Calculated properties

1. SnSi5 [I-4m2, #119], at a pressure of 1.5 GPa: BEEF-vdW volume 22 Å³/atom
2. Ta2ZrC [Cmmm, #65], +2% (001) biaxial strain: PET-OMat-S (machine-learned potential) volume 17 Å³/atom
3. bcc lithium: OFR2 volume 20 Å³/atom; vs measured: volume = 21.63 Å³/atom (293 K, diffraction)
4. rock-salt ZrO [Fm-3m]: DFT-r2SCAN volume 12 Å³/atom; vs measured: volume = 12.33 Å³/atom (diffraction)
5. TiHfP [P-62m, #189]: DFT (LDA) volume 15 Å³/atom
6. CaScSeS [R3m]: DFT-PBEsol volume 21 Å³/atom
7. CoNiGe4 [R-3m], at 5 GPa: DFT-r2SCAN volume 14 Å³/atom
8. NbScB2 [Amm2, #38]: DFT-PBEsol volume 12 Å³/atom